Simulation summary

| Compound | Space group | System | Theory | Atomic volume [A^3/atom] | measured |
|---|---|---|---|---|---|
| hexagonal titanium molybdenum aluminum carbide (Ti6MoAlC4) | P-6m2, no. 187 | - | SOGGA | 12.2 | - |
| hexagonal GePd2 | P-62m, no. 189 | - | PET-OMat-S (machine-learned potential) | 15.4 | - |
| monoclinic hafnium selenide (HfSe3) | P2_1/m, no. 11 | -0.75% uniaxial deformation along [010] | HSE06+D3(BJ) | 22.2 | - |
| tetragonal intermetallic TaNbCu3Al3 | P4mm, no. 99 | - | BEEF-vdW | 15.1 | - |
| tetragonal silver zinc indium sulfide (AgZn2InS4) | I-42m, no. 121 | - | r2SCAN+rVV10 | 21.6 | - |
| monoclinic Bi3K3SSe3Te2 | Cm, no. 8 | - | rMS-RPBEl | 33.7 | - |
| Ge2AlTaO6 | Pmm2 | - | DFT-HSE06 | 11.8 | - |
| tetragonal intermetallic Pt3Zn | I4/mmm, no. 139 | - | r2SCAN-L | 15.3 | Pt3Zn (Pm-3m): volume 14.75 Å³/atom (diffraction) |
| cubic potassium tantalum oxide (KTaO3) | Pm-3m, no. 221 | initial space group: Pm-3m | BEEF-vdW | 13.2 | volume 12.69 Å³/atom (298 K, diffraction) |
| α-Ti | - | -0.8% uniaxial deformation along [1-100] | GFN1-xTB (tight binding) | 18.2 | unstrained Ti (P63/mmc): volume 17.66 Å³/atom (diffraction) |
| orthorhombic barium molybdenum oxide (BaMo2O4) | Imma, no. 74 | - | DFT-r2SCAN | 14.4 | - |
| cubic AtLi | F-43m, no. 216 | - | DFT-r2SCAN | 36.4 | - |